Computed values

In2Ga2P3As (space group R3m, rhombohedral) / DFT-r2SCAN / cell volume per atom: 24 Å3/atom
tetragonal BaTiO3, (001) in-plane biaxial strain of -1.2% / RPBE / ΔE vs. the undeformed cell: 2.418 meV per atom / average of the two in-plane principal stresses (tension taken as positive): -2.199 GPa
MgCdTe2 (space group P-4m2, tetragonal), under uniaxial strain of +1.2% in the [001] direction / DFT-PBEsol (remark: without LO-TO splitting) / highest Γ-point phonon frequency: 257 cm⁻¹
rock-salt KBr, under an applied pressure of 2 GPa / PBEsol+D3(BJ) / directionally averaged hole effective mass (harmonic mean): 1.111 m_0
Ni4SiGe3 (space group Pm, monoclinic), (100) in-plane biaxial strain of +1% / DFT-PBE (remark: doubtful) / ΔE vs. the undeformed cell: 1.688 meV per atom
Ta3Ru2Rh2Co5 (space group Pmm2, orthorhombic), (001) in-plane biaxial strain of +3% / DFT-PBE / unit cell dimension a: 3.877 Å / b-axis length: 3.883 Å / c: 10.89 Å / mass density: 12.61 g/cm³ / mean nearest-neighbor separation: 2.644 Å / shortest Rh nearest-neighbour distance: 2.647 Å
Be4I5Br3 (space group P1, triclinic), (001) biaxial strain, ε∥ = -1.5%, ε⊥ = 0 / PET-MAD-S 1.6+D3(BJ) (machine-learned potential) / ΔE vs. the undeformed cell: 1.184 meV per atom / average of the two in-plane principal stresses (tension taken as positive): -0.410 GPa
rock-salt CsCl, (001) biaxial strain, ε∥ = +2%, ε⊥ = 0 / GW (G0W0 from PBE) / computed Eg (direct): 7.527 eV; vs observed: unstrained CsCl (Pm-3m): band gap = 8.3 eV